DFT results

1. NbP (niobium phosphide) (I4₁md, #109): PBEsol bulk modulus 203 GPa [experiment: bulk modulus 207 GPa (synchrotron XRD in a diamond anvil cell)]
2. ordered Sn₀.₂₅Si₀.₇₅O₂ (C2/m, #12): rigid-ion Morse (force field) volume 9.2 Å³ per atom
3. GeAl (Cmmm, #65): PBEsol volume 17.4 Å³ per atom
4. WReP4 (Cm): PBE formation energy -0.32 eV per atom
5. WSnS₄ (P6̄m2, #187), +1.2% (0001) biaxial strain: HSE06 calculated band gap 0.48 eV
6. As2Te3, sheet, -0.8% biaxial strain in its plane: PBEsol ionization potential 4.65 eV
7. TlPbI3 (Pm-3m): rVV10 calculated smallest direct gap 1.278 eV [experiment: TlPbI3 (Cmcm): band gap 2.23 eV (powder, 295 K, diffuse reflectance)]
8. AlBNSb (R3m, #160): PBEsol lattice constant a 3.398 Å, lattice constant c 17.32 Å, density 4.991 g/cm³, mean distance to the nearest neighbour 1.843 Å
9. Cs₂SrV₄O₁₂ (P4/mmm, #123): PBEsol mean electron effective mass 2.20 electron masses
10. B2 ruthenium monosilicide, ε = -4.5% along [001], all other strain components zero: PBEsol lowest optical phonon at the zone centre (negative if imaginary) 278.1 cm⁻¹
11. PbSbAsO₆ (P312, #149), +2.4% (0001) biaxial strain: PBE calculated smallest direct gap 1.947 eV
12. HfNb₂N₃ (P3̄m1, #164), at a pressure of 7.5 GPa: optB88-vdW density of states within about 0.2 eV of the Fermi level 0.422 states/eV per atom
13. Ge3Hf3N8 (P-6), +1% biaxial strain in the (0001) plane: WC calculated smallest direct gap 1.461 eV
14. InGa2N3 (I-4m2), +2% biaxial strain in the (001) plane, other dimensions held: PBE calculated band gap 0.62 eV
15. NiCo₂As₂Cl₂ (Cm, #8), [010]–[001] shear strain: +1.5%: PBEsol calculated band gap 0.00 eV
16. TaZrCN (P3m1, #156), +1.2% uniaxial deformation along [11̄00]: PET-OMat-S (machine-learned potential) volume 12.1 Å³ per atom
17. RuIr₂VO₈ (Cmm2, #35): PBE density 8.666 g/cm³, mean distance to the nearest neighbour 1.947 Å, lattice constant a 6.400 Å, lattice constant b 6.417 Å, lattice constant c 6.201 Å, mean distance from the V site to its 6 nearest neighbours 1.934 Å
18. cubic lanthanum ferrite, at a pressure of 5 GPa: PBEsol+U (remark: doubtful) net magnetic moment 1.00 μB per atom [experiment: LaFeO3 (orthorhombic perovskite, Pnma) at ambient pressure: saturation moment per atom 0.0088 μB (single crystal, in a saturating field, weak ferromagnetic moment of canted antiferromagnet)]
19. rutile SnO2 (P42/mnm), +2.4% biaxial strain in the (001) plane: HSE06@PBE calculated smallest direct gap 2.486 eV [experiment: SnO2 (P42/mnm): band gap 3.7 eV (n-type)]
20. TiWCN (Cm): PBE calculated band gap 0.00 eV
21. L10 titanium aluminide: r2SCAN (remark: without LO-TO splitting) highest zone-center phonon frequency 312 cm⁻¹
22. VWSSe3 (P3m1), +1% biaxial strain in the (0001) plane: PBE+D3(BJ) strain normal to the (0001) plane -0.360 %
23. PtNiSn2 (P-3m1): vdW-DF formation energy -0.27 eV per atom
24. ordered Hf₀.₅Zr₀.₅N (R3̄m, #166), -2.25% (0001) biaxial strain: PBEsol strain normal to the (0001) plane 1.992 %